Li3AlSiO5 (Pna21): theory against experiment

Volume: calculated: DFT (r2SCAN) 9.86 Å³/atom | experiment: 9.91 Å³/atom (296 K, diffraction)